Calculated properties

compound & space group & case & experiment & method & remark & result \\
\hline
hexagonal hafnium diboride & - & - & - & r2SCAN & - & weighted surface energy γ̄ (Wulff shape) 3.18 J m-2; Wulff shape flatness 1.016; elongation of the Wulff polyhedron 1; sphericity of the Wulff shape 0.94; 5 nm particle formation energy -0.819 eV atom⁻¹ \\
La2Be2O5 & C2/c & - & - & r2SCAN & - & elongation of the Wulff polyhedron 1.03; Wulff shape flatness 1.196; relative area of the most exposed facet family in the Wulff construction 30 %; weighted surface energy γ̄ (Wulff shape) 1.16 J m-2; 5 nm particle formation energy -3.254 eV atom⁻¹; sphericity of the Wulff shape 0.94 \\
(110)-oriented Ru2CrGe surface & Fm-3m, #225 & - & - & r2SCAN & - & surface formation energy 2.4 J m-2 \\
Cd2SnSiN4 & Pmn21 & (230) surface & - & r2SCAN & - & surface formation energy 1.4 J m-2 \\
A-lanthanum(III) oxide & - & - & band gap = 5.5 eV (optical edge), density = 6.51 g/cm³ (approximate); La2O3 (C-form, Ia-3): optical gap = 5.6 eV (film, onset of strong absorption, UV absorption edge) & HSE06 & - & calculated direct gap E_g^dir 5.40 eV; bandgap calculated with spin–orbit coupling (SOC) 5.26 eV; ρ_calc 6.62 g/cm³; energy relative to the most stable decomposition products 19 meV/atom \\
Sr6La2Al5Ta3O24 & R-3m & - & - & a learned potential, on slabs that it relaxed and DFT didn't & - & ⟨γ⟩_Wulff (MLIP-relaxed slabs, not DFT-relaxed) 1.73 J m-2; Wulff area fraction of the main facet family from slabs relaxed with a machine-learning potential but not with DFT 30 %; flatness of the Wulff construction from slabs optimized with a machine-learned interatomic potential and not with DFT 1; elongation of the Wulff construction from slabs optimized with a machine learning interatomic potential but not with DFT 1.17; ECS sphericity from MLFF-relaxed slabs without DFT relaxation 0.95 \\
Cu3VSe4 & P-43m & - & - & r2SCAN+rVV10 & - & E_f -0.5 eV atom⁻¹ \\
AgGe7Te16 & I-4 & - & - & r2SCAN+rVV10 & - & compression modulus 26 GPa \\
TiTa2N4 & Cmcm, #63 & - & - & r2SCAN & - & surface energy of the easiest face's energetically favored termination at the upper limit of the N chemical potential 1.28 J m-2; N-rich-limit work function ϕ of the energetically favoured termination of the easiest-to-form face 4.13 eV \\
Zr3SnO8 & P-43m, #215 & neutral oxygen-site vacancy & - & r2SCAN with the RPA's correction & - & RPA-corrected E_f(V_O) 4.09 eV \\
KCuO & I4/mmm & - & - & HSE06 & - & E_f -1.0 eV atom⁻¹ \\
Lu2WO6 & P2/c, #13 & - & - & r2SCAN & - & formation energy of a surface O vacancy 4.25 eV \\
ZrTa2C2 & P-3m1, #164 & - & - & r2SCAN & - & E_f -0.7 eV atom⁻¹ \\
SrIrGa3 & Cmcm, #63 & - & - & r2SCAN & - & compression modulus 77 GPa \\
Pr2VO4(AsO4) & I-4m2, #119 & (100) surface plane & - & the study of adsorption in HSE06 (starting from r2SCAN's structures) & - & E_ads of OH (HSE06) 2.27 eV \\
KTlCO3 & C2/c & - & - & r2SCAN+rVV10 & - & E_f -1.6 eV atom⁻¹ \\
Si2Te3 (disilicon tritelluride) & P-31m, #162 & - & - & r2SCAN+D4 & - & compression modulus 29 GPa \\
(110)-oriented AgMgGaTe3 surface & I-42d, #122 & - & - & r2SCAN+rVV10 & - & surface formation energy 0.4 J m-2 \\
LiNbO3-type zinc tin trioxide & - & - & - & HSE06 & or more & min[E_CB2(k) − E_CB1(k)] for k near the CBM (HSE06) 3 eV \\
rock-salt gallium(III) nitride & - & - & - & RPA on RPBE's orbitals, for r2SCAN's lowest face & - & RPA surface energy 1.22 J m-2 \\
PbSe2 (lead diselenide) & I4/mcm, #140 & - & - & r2SCAN & - & G 20 GPa; modulus of elasticity 54 GPa \\
Zr12Sn3MoO32 & I-43m, #217 & - & - & r2SCAN & - & calculated energy band gap 2.2 eV \\
rock-salt TiN & Fm-3m & (100) surface & - & r2SCAN & on (100), next to N and Ti & r²SCAN barrier height ΔE‡ for dissociating adsorbed H2 0.90 eV; DFT-r2SCAN reaction barrier for H2 dissociation starting from the free molecule and clean surface 0.815 eV; r2SCAN energy of H2 fragments coadsorbed on neighboring sites 0.74 eV; H2 dissociation TS energy (r2SCAN) 0.82 eV \\
Ta2W3Mo2 & R-3m & - & - & r2SCAN & - & G 120 GPa; modulus of elasticity 313 GPa \\
rock-salt VC & Fm-3m & (100) surface & VC (Fm-3m): work function = 3.85 eV (298 K) & r2SCAN & - & workfunction 4.3 eV \\
Ag8CoSn3Te4S8 & Fmm2, #42 & - & - & r2SCAN+rVV10 & - & compression modulus 55 GPa \\
ordered In0.5Al0.5N & Pna2_1, #33 & - & - & GLLB-SC & - & calculated E_g,dir − E_g (GLLB-SC) 0.00 eV \\
GdWGe & P4/nmm, #129 & - & - & r2SCAN & - & net spin moment 2.5 μ_B/atom \\
Er2Os & Pnma & (010) surface & - & r2SCAN & - & surface formation energy 1.3 J m-2 \\
Fe10AlB3 & Fm-3m & - & - & r2SCAN & - & site magnetic moment (max.) 2.58 μB; μ_0M_s 1.81 T; absolute spin polarisation at the Fermi level 30 %; energy of the lowest non-ferromagnetic order relative to the ferromagnetic state 181 meV per magnetic atom \\
ordered Cd0.5Zn0.5Te0.25Se0.75 & C2, #5 & - & - & HSEsol & - & optical dielectric constant 6.54; lowest zone-center optical phonon frequency 51 cm-1; highest phonon frequency at Γ with the non-analytical term correction 236 cm-1 \\
VTe2I2 & C2/m & - & - & r2SCAN+D4 & - & compression modulus 17 GPa \\